DFT results

HSE06 run on cubic Na3SH (space group Pm-3m, No. 221) finished: formation energy = -0.72 eV per atom
r2SCAN+D3(BJ) run on tetragonal Bi2Cu2O2SSe (space group P4mm, No. 99) finished: formation energy = -0.78 eV per atom
PBEsol run on pyrite-type zinc diselenide finished: formation energy = -0.34 eV per atom
HSE06 run on orthorhombic Mo2WNbSi8 (space group Pmmm, No. 47) finished: formation energy = -0.49 eV per atom
r2SCAN run on monoclinic Al2La2Se3S (space group Pm, No. 6) finished: formation energy = -1.55 eV per atom
RPA@r2SCAN run on cubic Cu3Pt (space group Pm-3m, No. 221) finished: formation energy = -0.17 eV per atom; vs expt.: formation enthalpy -43.2 kJ/mol
PBEsol run on tetragonal InHg2AgSe4 (space group I-42m, No. 121) finished: formation energy = -0.29 eV per atom
LAK run on cubic Al2Hg (space group Fm-3m, No. 225) (remark: doubtful: it includes the strain energy of another functional's geometry) finished: formation energy = 0.45 eV per atom
HSE06 run on D019 InTi3 finished: formation energy = -0.15 eV per atom
r2SCAN run on rhombohedral ordered EuSe0.25Te0.75 (space group R-3m, No. 166) finished: formation energy = -2.07 eV per atom
LDA run on RbLiCl2 (space group P4/nmm) finished: formation energy = -2.07 eV per atom
HSE06 run on tetragonal Pd2ZrLa (space group P4/mmm, No. 123) (remark: doubtful: it includes the strain energy of another functional's geometry) finished: formation energy = -0.78 eV per atom
MS0 run on tetragonal Au2LaSi2 (space group I4/mmm, No. 139) finished: formation energy = -0.67 eV per atom
vdW-DF2 run on Zr2MoPd (space group P4/mmm) finished: formation energy = -0.44 eV per atom
optB88-vdW run on orthorhombic Ga2In3Sb3Te3 (space group Pmm2, No. 25) (remark: doubtful: it includes the strain energy of another functional's geometry) finished: formation energy = -0.17 eV per atom
PBEsol run on TiCu7 (space group Fm-3m) finished: formation energy = 0.08 eV per atom
r2SCAN run on Ta2ZrGe6 (space group C222) finished: formation energy = -0.31 eV per atom
revTPSS run on Sr3V2O8 (space group R-3m) finished: formation energy = -2.82 eV per atom
r2SCAN run on Nb4AuC2S (space group P-6m2) finished: formation energy = -0.75 eV per atom
r2SCAN run on orthorhombic In3As2N (space group Cmc2_1, No. 36) finished: formation energy = -0.22 eV per atom
r2SCAN run on tetragonal Al5Co4Nb (space group P4/mmm, No. 123) finished: formation energy = -0.51 eV per atom
r2SCAN run on orthorhombic GaAgTi (space group Amm2, No. 38) finished: formation energy = -0.20 eV per atom
SOGGA run on trigonal AlHgRbF6 (space group P312, No. 149) (remark: doubtful: it includes the strain energy of another functional's geometry) finished: formation energy = -2.67 eV per atom
HSE06 run on Ti2IrSi2 (space group P4/mbm) (remark: doubtful: it includes the strain energy of another functional's geometry) finished: formation energy = -1.04 eV per atom
PET-MAD-S 1.6 (machine-learned potential) run on La3ZnGa2 (space group P4/mmm) finished: formation energy = -0.51 eV per atom
r2SCAN run on MgCd4Se5 (space group I-4) finished: formation energy = -0.90 eV per atom
r2SCAN run on Sr2PdGa3 (space group Pmm2) finished: formation energy = -0.63 eV per atom
HSE06 run on tetragonal ordered ZnIn0.5Ga0.5 (space group P4/mmm, No. 123) finished: formation energy = 0.09 eV per atom
r2SCAN run on Li3VS2Se2 (space group Cmm2) finished: formation energy = -1.20 eV per atom
AM05 run on monoclinic Mg2Ca3SrSe6 (space group C2, No. 5) finished: formation energy = -1.71 eV per atom
HSE06+D3(BJ) run on monoclinic MoW2S6 (space group Cm, No. 8) finished: formation energy = -1.04 eV per atom
HSE06 run on Ru3Al5 (space group P4mm) (remark: doubtful: it includes the strain energy of another functional's geometry) finished: formation energy = -0.36 eV per atom